DFT results

With DFT (PBEsol), we obtain for the (010) SrVN2 surface (P21/c) (7.3 Å film) a work function Φ of 2.97 eV.
Calculations on the (100) LaMnAs surface (P4/nmm) (10.0 Å film) with r²SCAN+rVV10 (remark: doubtful) yield a work function Φ of 2.59 eV.
Calculations on a (101) film of CuO (about 10 Å thick, with Se for the outermost O) with RPBE+D3 yield a work function Φ of 4.84 eV.
Calculations on a free-standing 2D crystal of ordered Sn1.5Ge1.5H with PBEsol+D3 yield a work function Φ of 4.32 eV.
With DFT (PBEsol), we obtain for the (001) MoFe2B4 surface (Immm) (12.5 Å film) a work function Φ of 4.70 eV.
Calculations on the (100) surface of CoNiAl2 (P21) (9.1 Å film) with r2SCAN meta-GGA yield a work function Φ of 4.61 eV.
With DFT (PBEsol), we obtain for the (100) TiRuO4 surface (Cmmm) (12.9 Å film) a work function Φ of 5.81 eV.
With r2SCAN meta-GGA, we obtain for the (0001) Au2InGa2 surface (P63/mmc) (19.3 Å film) a work function Φ of 4.19 eV.
With r2SCAN meta-GGA, we obtain for the (100) PdNiGe2 surface (Pmn21) (7.0 Å film) a work function Φ of 4.59 eV.
With r2SCAN meta-GGA, we obtain for the (001) surface of δ′-Ti2N (I41/amd) (8.8 Å film) a work function Φ of 3.61 eV.
Calculations on a sheet of BiNbSe4 with DFT-LDA yield a work function Φ of 5.75 eV.
When NbSe2 (P63/mmc) is measured, the work function is 5.9 eV. With PBE+D3(BJ), we obtain for a free-standing 2D crystal of niobium diselenide (P63/mmc) (2 layers) a work function Φ of 5.55 eV.
With r2SCAN meta-GGA, we obtain for the (0001) Mn3Fe4 surface (R-3m) (5.6 Å film) (remark: doubtful) a work function Φ of 3.82 eV.
With DFT-LDA, we obtain for the (100) WCrSi4 surface (Cmmm) (6.6 Å film) (remark: doubtful) a work function Φ of 4.55 eV.
With DFT (PBEsol), we obtain for the (001) rock-salt scandium antimonide surface (11.8 Å film) a work function Φ of 4.39 eV.
Calculations on the (001) AgCu surface (P4/nmm) (21.5 Å film) with DFT (PBEsol) yield a work function Φ of 4.56 eV.
Calculations on the (110) ordered Zr0.5Ti0.5N surface (P4/mmm) (8.9 Å film) with r2SCAN meta-GGA yield a work function Φ of 2.24 eV.
Calculations on the (11-20) TiNbCN surface (R3m) (7.7 Å film) with r2SCAN meta-GGA yield a work function Φ of 3.42 eV.
Calculations on the (100) surface of SnSi2CGe2 (I-4m2) (3.7 Å film) with r2SCAN meta-GGA (remark: doubtful) yield a work function Φ of 4.13 eV.
Measurements on Bi (R-3m) find a work function of 4.22 eV (relatively uncertain value, photoemission). Calculations on the (11-20) alpha-bismuth surface (9.0 Å film) with PBE+D3(BJ) yield a work function Φ of 4.06 eV.
With DFT (PBE), we obtain for a slab cut parallel to the (010) plane of titanium monosilicide (about 8 Å thick, with Hf for the outermost Ti) a work function Φ of 3.53 eV.
With r2SCAN meta-GGA, we obtain for a slab cut parallel to the (100) plane of TiAl4 (about 11 Å thick ({210} on the underlying cubic axes), with Ag for the outermost Al) a work function Φ of 4.43 eV.
With WC, we obtain for the (110) PtInGa surface (F-43m) (6.6 Å film) a work function Φ of 4.48 eV.
Calculations on the (101) HfWO4 surface (P4/mmm) (8.6 Å film) with DFT (PBEsol) yield a work function Φ of 3.83 eV.
With DFT-LDA, we obtain for the (11-20) Hf2Zr2CN3 surface (P-3m1) (6.3 Å film) a work function Φ of 3.21 eV.
Calculations on the (010) surface of W3Mo (Immm) (4.5 Å film) with DFT (PBE) yield a work function Φ of 4.53 eV.
With DFT (PBE), we obtain for a (110) film of TiNbRu2 (about 9 Å thick, with Pt for the outermost Ru) a work function Φ of 4.19 eV.
Calculations on a slab cut parallel to the (100) plane of ThCo2As2 (about 8 Å thick (on the ordered crystal's own axes)) with DFT-LDA yield a work function Φ of 4.25 eV.
In the lab, MoTe2 (1T' (monoclinic), P21/m) shows a work function of 4.5 eV (film, UPS). Calculations on a sheet of MoTe2 (P21/m) (1 layer) with DFT-LDA yield a work function Φ of 4.73 eV.
Calculations on a (111) film of Co (about 10 Å thick, with Cu for the outermost Co) with DFT-LDA yield a work function Φ of 5.36 eV.
With DFT-LDA, we obtain for the (010) ordered Hf0.5Zr0.5Si surface (Pmc21) (10.5 Å film) a work function Φ of 4.09 eV.
With DFT (PBE), we obtain for the (010) IrNiSi2 surface (Pmc21) (6.0 Å film) a work function Φ of 4.81 eV.